Simulation summary

With vdW-DF-cx, we obtain for LaTaO4 (I41/amd) an atomic volume of 16.5 A^3/atom. In experiments on LaTaO4 (Cmc21), the volume is 13.70 Å³/atom (diffraction). Calculations on rock-salt HgSe (Fm-3m) (started as I4/mmm) with OFR2 yield an atomic volume of 23.1 A^3/atom. Experimentally, HgSe (F-43m) has a volume of 27.98 Å³/atom (diffraction). With GAM, we obtain for Pb2MgSbBi (Cmc21) (remark: doubtful: it relaxed to a cell whose proportions differ from the given one's by over 8%) an atomic volume of 32.9 A^3/atom. Calculations on Ti4CoNi3 (Cm) (Cm order with 25% unlike pairs) with DFT-PBEsol yield an atomic volume of 13.1 A^3/atom. Calculations on Cu2ZnSnS4 (CZTS) (Ama2) with PBEsol+D3(BJ) yield an atomic volume of 19.0 A^3/atom. Measurements on Cu2ZnSnS4 (I-4) find a volume of 20.02 Å³/atom (293 K, diffraction). Calculations on Si (silicon) (C2/m) with Tersoff (force field) yield an atomic volume of 21.8 A^3/atom. In the lab, Si (Fd-3m) shows a volume of 20.02 Å³/atom (298 K, diffraction). Calculations on CoCuS2 (P6_3/mmc) with WC yield an atomic volume of 15.5 A^3/atom. Calculations on YTiF6 (Fm-3m) (+0.5% biaxial strain in the (110) plane) with DFT (r2SCAN) (remark: doubtful: the run may have ended in a false, metastable or unconverged electronic or spin state) yield an atomic volume of 17.9 A^3/atom. Calculations on Ag2SiTe3 (Cc) with hybrid DFT (HSE06) yield an atomic volume of 30.5 A^3/atom. Calculations on Ag2CdSiO4 (I-4) with DFT-PBEsol yield an atomic volume of 13.1 A^3/atom. With DFT (r2SCAN), we obtain for Nb4Ta5 (I4/mmm) (+1.5% axial strain in the [001] direction) an atomic volume of 18.1 A^3/atom. With r²SCAN+rVV10, we obtain for Cd3STe2 (Imm2) (ε_biax = -1% in the (001) plane) an atomic volume of 31.0 A^3/atom. Calculations on O1-nickel dioxide (P-3m1) (-1.6% axial strain in the [1-100] direction) with DFT (LDA) (remark: doubtful: it relaxed to a cell whose proportions differ from the given one's by over 8%) yield an atomic volume of 9.2 A^3/atom. Calculations on MgIn2S4 (magnesium indium sulfide) (P6_3mc) (-1% axial strain in the [1-100] direction) with rev-vdW-DF2 yield an atomic volume of 23.7 A^3/atom. In experiments on unstrained MgIn2S4 (Fd-3m), the volume is 21.80 Å³/atom (diffraction). With PET-OMat-S (machine-learned potential), we obtain for ScIr2Hf (Fm-3m) an atomic volume of 17.3 A^3/atom. Calculations on WNi4 (I4/m) with DFT-PBEsol yield an atomic volume of 11.3 A^3/atom. When it is measured, the volume is 11.67 Å³/atom (diffraction).